| Formula | Symmetry | measured | Method | Result |
|---|---|---|---|---|
| spinel MgRh2O4 | - | - | DFT-r2SCAN | electronic contribution to the dielectric constant 6.08; vibrational part of the static dielectric constant 3.58; index of refraction (n) 2.47; linear birefringence 0.000; sub-bandgap reflectance 0.179; α_e 11.7 Å³ per formula unit |
| triclinic SrAg2SnSe3S | #1 | - | r²SCAN and r²SCAN+rVV10 | electronic contribution to the dielectric constant 7.30; vibrational part of the static dielectric constant 7.44; index of refraction (n) 2.70; linear birefringence 0.368; sub-bandgap reflectance 0.211; α_e 33.3 Å³ per formula unit |
| cubic Mg3CdSe4 | #215 | - | DFT-HSE06 | electronic contribution to the dielectric constant 4.64; index of refraction (n) 2.15; linear birefringence 0.000; sub-bandgap reflectance 0.134; α_e 27.9 Å³ per formula unit |
| BZT (Ba3ZnTa2O9) | - | - | DFT-r2SCAN | electronic contribution to the dielectric constant 4.46; vibrational part of the static dielectric constant 30.8; index of refraction (n) 2.11; linear birefringence 0.020; sub-bandgap reflectance 0.128; α_e 26.4 Å³ per formula unit |
| Li3Fe2(PO4)3 | R-3 | - | DFT-HSE06 | electronic contribution to the dielectric constant 3.01; index of refraction (n) 1.74; linear birefringence 0.008; sub-bandgap reflectance 0.072; α_e 21.7 Å³ per formula unit |
| SnB4S7 | Pmn21 | - | DFT-r2SCAN | electronic contribution to the dielectric constant 7.07; vibrational part of the static dielectric constant 5.66; index of refraction (n) 2.66; linear birefringence 0.177; sub-bandgap reflectance 0.206; α_e 31.3 Å³ per formula unit |
| monoclinic Sn2S3 | #11 | - | r²SCAN and r²SCAN+rVV10 | electronic contribution to the dielectric constant 10.2; vibrational part of the static dielectric constant 18.8; index of refraction (n) 3.19; linear birefringence 0.345; sub-bandgap reflectance 0.273; α_e 21.8 Å³ per formula unit |
| monoclinic BaSrSn2Se4 | #10 | - | DFT-HSE06 | electronic contribution to the dielectric constant 8.17; index of refraction (n) 2.86; linear birefringence 0.243; sub-bandgap reflectance 0.232; α_e 40.9 Å³ per formula unit |
| Sr3Y(BO3)3 | R-3 | - | DFT-HSE06 | electronic contribution to the dielectric constant 2.92; index of refraction (n) 1.71; linear birefringence 0.028; sub-bandgap reflectance 0.069; α_e 19.3 Å³ per formula unit |
| norsethite BaMg(CO3)2 | #166 | refractive index 1.694 (at 589 nm, in the basal plane, 298 K, immersion) | DFT-HSE06 | electronic contribution to the dielectric constant 2.64; index of refraction (n) 1.62; linear birefringence 0.172; sub-bandgap reflectance 0.057; α_e 10.2 Å³ per formula unit |
| orthorhombic Ag2NiScF7 | #44 | - | DFT-HSE06 | electronic contribution to the dielectric constant 2.47; index of refraction (n) 1.57; linear birefringence 0.020; sub-bandgap reflectance 0.049; α_e 11.9 Å³ per formula unit |
| SiSeS | C2/m | - | DFT-HSE06 | electronic contribution to the dielectric constant 4.25; index of refraction (n) 2.06; linear birefringence 0.440; sub-bandgap reflectance 0.120; α_e 9.77 Å³ per formula unit |
| rhombohedral ZnInGaO4 | #160 | ZnInGaO4 (phase not stated): electronic permittivity 3.6 | DFT-r2SCAN | electronic contribution to the dielectric constant 4.08; vibrational part of the static dielectric constant 6.51; index of refraction (n) 2.02; linear birefringence 0.011; sub-bandgap reflectance 0.114; α_e 9.86 Å³ per formula unit |
| tetragonal Ba2Sr2Bi2S | #139 | - | r²SCAN and r²SCAN+rVV10 | electronic contribution to the dielectric constant 8.90; vibrational part of the static dielectric constant 25.2; index of refraction (n) 2.98; linear birefringence 0.173; sub-bandgap reflectance 0.248; α_e 48.1 Å³ per formula unit |
| monoclinic LiGaCl4 | #14 | - | DFT-HSE06 | electronic contribution to the dielectric constant 2.62; index of refraction (n) 1.62; linear birefringence 0.052; sub-bandgap reflectance 0.056; α_e 12.4 Å³ per formula unit |
| tetragonal RbCa2Nb3O10 | #123 | - | DFT-HSE06 | electronic contribution to the dielectric constant 3.92; index of refraction (n) 1.98; linear birefringence 0.110; sub-bandgap reflectance 0.108; α_e 27.1 Å³ per formula unit |
| trigonal SnP3O9 | #149 | - | DFT-HSE06 | electronic contribution to the dielectric constant 2.35; index of refraction (n) 1.53; linear birefringence 0.053; sub-bandgap reflectance 0.044; α_e 15.8 Å³ per formula unit |
| vacancy-ordered double perovskite Rb2TeCl6 | - | refractive index 1.867 (powder, at 589 nm, grain immersion in white light) | DFT-HSE06 | electronic contribution to the dielectric constant 3.28; index of refraction (n) 1.81; linear birefringence 0.000; sub-bandgap reflectance 0.083; α_e 26.9 Å³ per formula unit |
| triclinic BaCu2P2S6 | #2 | - | DFT-r2SCAN | electronic contribution to the dielectric constant 5.61; vibrational part of the static dielectric constant 5.70; index of refraction (n) 2.37; linear birefringence 0.361; sub-bandgap reflectance 0.165; α_e 37.2 Å³ per formula unit |
| MnFe2Sb2(PO4)6 | R-3 | - | DFT-HSE06 | electronic contribution to the dielectric constant 2.96; index of refraction (n) 1.72; linear birefringence 0.007; sub-bandgap reflectance 0.070; α_e 41.5 Å³ per formula unit |
| molybdomenite (PbSeO3) | - | refractive index 2.14 (mineral optics) | DFT-HSE06 | electronic contribution to the dielectric constant 4.13; index of refraction (n) 2.03; linear birefringence 0.120; sub-bandgap reflectance 0.116; α_e 9.73 Å³ per formula unit |
| rhombohedral Mg2MnSnO6 | #146 | - | r²SCAN+U and HSE06 | electronic contribution to the dielectric constant 4.70; vibrational part of the static dielectric constant 8.28; index of refraction (n) 2.17; linear birefringence 0.030; sub-bandgap reflectance 0.136; α_e 13.6 Å³ per formula unit |
| olivine LiMnAsO4 | - | - | r²SCAN+U and HSE06 | electronic contribution to the dielectric constant 3.07; vibrational part of the static dielectric constant 6.06; index of refraction (n) 1.75; linear birefringence 0.015; sub-bandgap reflectance 0.075; α_e 7.93 Å³ per formula unit |
| tetragonal Pb2ZnF6 | #138 | - | DFT-HSE06 | electronic contribution to the dielectric constant 3.04; index of refraction (n) 1.74; linear birefringence 0.040; sub-bandgap reflectance 0.073; α_e 12.3 Å³ per formula unit |